Calculated properties

With r2SCAN+rVV10, we obtain for Cu2S2SiTe2Zn in No. 5 a density of 5.19 g/cm³ and a cohesive energy of 3.64 eV/atom.

Calculations on Hg2Zn2Te3S in C2 with strained cells' levels (r2SCAN, without spin-orbit coupling) yield an electrons' deformation potential of 5.8 eV.

With DFT (r2SCAN), we obtain for In5Li2 in No. 12 a phonon-limited resistivity at 300 K along the best direction in r2SCAN of 12.74 μΩ cm, a ratio of the highest to the lowest resistivity by direction in r2SCAN of 1.92, a phonon-limited resistivity at 77 K by Ziman's formula of 3.46 μΩ cm, a rise of the phonon-limited resistivity with temperature at 300 K in r2SCAN of 0.344 % per K, a Drude lifetime of the electrons at 300 K in r2SCAN of 7.0 fs and a plasma energy in r2SCAN of 6.61 eV.

With DFT (r2SCAN), we obtain for the (001) face of GeO8Pb3 in No. 71 a surface energy of 0.80 J/m2.

Calculations on the (100) face of Bi6In2Sr5 in No. 55 with r2SCAN+rVV10 yield a work function of 3.33 eV.

With DD-RSH-CAM with spin-orbit coupling, we obtain for MgHgSe2 in Pmn21 a computed band gap of 1.77 eV.

With DFT (r2SCAN), we obtain for the (100) surface of Ca6HfS8 in Fm-3m a surface energy of 0.52 J/m2.

With hybrid DFT (HSE06), we obtain for wurtzite-stannite Cu2GeS4Zn in No. 31 a computed least direct gap of 1.82 eV and a computed band gap with spin-orbit coupling of 1.82 eV. Experiment gives Cu2GeS4Zn (Pmn21) a smallest direct gap of 2.38 eV (300 K, electrolyte electroreflectance) and a band gap of 2.04 eV (orthorhombic).